First-principles data

Task: estimate the DFT-LDA result for the trigonal ordered AlP0.5As0.5(11-20) surface in P3m1 (4.0 Å thick film).
Answer: electron affinity χ 3.87 eV

Task: estimate the DFT (PBEsol) result for the tetragonal CsMnP(100) surface in P4/nmm (3.8 Å thick film).
Answer: average nearest-neighbour interatomic distance 2.595 Å, geometric slab thickness excluding atomic radii 2.363 Å and minimum nearest-neighbour distance 2.203 Å

Q: What does r2SCAN meta-GGA give for orthorhombic MoGeO4 in Cmmm (remark: not the ground state)?
A: The density of electronic states g(E) within roughly 0.2 eV on either side of the Fermi level is 0.229 states/eV per atom, the near-E_F spin polarization is 65.70 % and the largest local spin magnetic moment μ_spin is 0.956 μ_B.

Q: What does HSE06@PBE give for Ge substituting for C in 2H-SiC (on 1 of 18 sublattice sites)?
A: The theoretical largest energy gap near the Fermi level is 2.490 eV and the theoretical energy of the lowest unoccupied state relative to the highest occupied state is 2.490 eV.
As measured, undoped SiC (2H, P63mc) has a band gap of 3.3 eV (indirect).

Task: estimate the DFT-LDA result for B2 NiAl.
Answer: density of electronic states g(E) within roughly 0.2 eV on either side of the Fermi level 0.406 states/eV per atom and mean carrier speed at the Fermi energy 7.510 10⁵ m/s

Q: What does rev-vdW-DF2 give for NbMoSe2Te2 in P3m1?
A: The density of electronic states g(E) within roughly 0.4 eV on either side of the Fermi level is 0.463 states/eV per atom.

Task: estimate the PET-MAD-S 1.6 (machine-learned potential) result for hexagonal ZrN in P6_3/mmc.
Answer: V/N 12.6 Å³/atom
As measured, ZrN (Fm-3m) has a volume of 11.99 Å³/atom (diffraction).

Q: What does r2SCAN meta-GGA give for ferroelectric NaNO2?
A: The V/N is 12.8 Å³/atom.
Experimentally, it has a volume of 13.92 Å³/atom (diffraction).

Q: What does DFT-LDA give for a nanosheet of trigonal FeI2 in P-3m1 (2 layers thick)?
A: The workfunction is 4.80 eV.

Task: estimate the DFT (PBEsol) result for the brookite TiO2(010) surface (13.8 Å thick film).
Answer: IP 7.78 eV
When TiO2 (anatase, I41/amd) is measured, the ionisation energy is 7.3 eV (valence band maximum relative to vacuum).

Q: What does r2SCAN+rVV10 give for a nanosheet of rhombohedral NiO8ICl in R3 (2 layers thick) (remark: doubtful)?
A: The electron affinity χ is 6.81 eV.

Task: estimate the DFT (PBE) result for trigonal ordered Al0.5Ga1.5NP in P3m1.
Answer: density of electronic states g(E) within roughly 0.4 eV on either side of the Fermi level 0.077 states/eV per atom

Task: estimate the DFT (PBEsol) result for SiGeO4 in P63mc (remark: doubtful: the cell and its end members may not have kept one structure).
Answer: alloy formation enthalpy from the P63/mmc parent compounds SiO2 and GeO2 3.815 meV per atom

Q: What does HSE06@PBE give for a neutral vacant Ge site (4-fold site) in cubic ordered Ge2.5Si0.5N4 in F-43m (periodic cell with 28 atoms)?
A: The theoretical largest energy gap near the Fermi level is 1.486 eV and the theoretical energy of the lowest unoccupied state relative to the highest occupied state is 0.897 eV.

Q: What does HSE06@PBE give for the orthorhombic ordered Cd0.5Zn0.5O(010) surface in Pmc2_1 (12.1 Å thick film)?
A: The theoretical band gap E_g is 1.65 eV.

Q: What does DFT-LDA give for a neutral Se-on-Sn antisite in SnPt2Se6 in R-3 (36-atom cell)?
A: The density of electronic states g(E) within roughly 0.4 eV on either side of the Fermi level is 0.234 states/eV per atom.

Q: What does PET-MAD-S 1.6 (machine-learned potential) give for orthorhombic SnPb3Ge4 in Amm2?
A: The B_0 is 46 GPa.

Task: estimate the DFT (PBE) result for a neutral vacant Ge site in orthorhombic HfGe2SiO8 in Cmmm (periodic cell with 24 atoms) (remark: doubtful: the moment doesn't fit the electron count, so bands are partly filled on this k-mesh).
Answer: net magnetic moment of the simulation cell (spin only) 2.631 μ_B and largest local spin magnetic moment μ_spin 0.381 μ_B

Task: estimate the DFT (PBEsol) result for the (11-20) surface of AuCuSn2 in P-3m1 (8.6 Å film).
Answer: density of electronic states g(E) within roughly 0.2 eV on either side of the Fermi level 0.482 states/eV per atom

Task: estimate the DFT-LDA result for the hexagonal Ti2NCl(11-20) surface in P-6m2 (9.0 Å thick film).
Answer: density of electronic states g(E) within roughly 0.2 eV on either side of the Fermi level 0.729 states/eV per atom

Q: What does PBE+D3(BJ) give for a nanosheet of rhombohedral Sb2Se2Te in R3m (2 layers thick)?
A: The cleaving energy is 0.50 J/m2.

Task: estimate the DFT (PBE) result for a nanosheet of orthorhombic ordered W0.5Mo0.5O3 in Pmc2_1 (1L) (remark: doubtful).
Answer: IP 8.76 eV

Task: estimate the PET-MAD-S 1.6+D3(BJ) (machine-learned potential) result for the hexagonal Na6SbBi(11-20) surface in P-6m2 (10.7 Å thick film).
Answer: specific surface energy 0.50 J/m2

Task: estimate the DFT (PBEsol) result for the tetragonal PbBi(110) surface in P4/mmm (7.5 Å thick film).
Answer: theoretical band gap E_g 0.00 eV

Q: What does PET-OMat-S (machine-learned potential) give for orthorhombic TaWMo2Si8 in Cmm2?
A: The heat of formation is -0.42 eV atom⁻¹.

Task: estimate the DFT (PBEsol) result for Al5Cu4Ni in C2/m.
Answer: V/N 13.4 Å³/atom

Task: estimate the DFT-LDA result for a nanosheet of tungstenite (WS2) in P6_3/mmc (5 layers thick).
Answer: theoretical band gap E_g 1.03 eV
When WS2 (monolayer, P63/mmc) is measured, the optical gap is 2.01 eV (monolayer, 295 K, photoluminescence).

Q: What does DFT (PBE) give for the orthorhombic Fe2CoCu(110) surface in Pmmm (8.3 Å thick film)?
A: The average nearest-neighbour interatomic distance is 2.461 Å, the geometric slab thickness excluding atomic radii is 6.385 Å and the minimum nearest-neighbour distance is 2.435 Å.

Q: What does DFT (PBE) give for Ga substituting for Si (next to 4 Ge, 3 Nb, 1 Si and 2 W) in monoclinic NbWGeSi3 in Pm (on 1 of 12 sublattice sites)?
A: The density of electronic states g(E) within roughly 0.4 eV on either side of the Fermi level is 0.281 states/eV per atom.

Q: What does DFT (PBEsol) give for TaNbC2 in C2?
A: The density of electronic states g(E) within roughly 0.4 eV on either side of the Fermi level is 0.590 states/eV per atom.

Task: estimate the DFT (PBEsol) result for O substituting for N in willemite-II Si3N4 (on 1 of 16 sublattice sites).
Answer: unit-cell edge length a 6.474 Å, average distance from the impurity site to the 3 nearest atoms 1.820 Å and lattice volume change on a per-atom basis 0.766 %

Task: estimate the RPBE result for the cubic LiI(001) surface in Fm-3m (14.8 Å thick film).
Answer: electron affinity χ 1.27 eV
When LiI (Fm-3m) is measured, the electron affinity is 1.4 eV.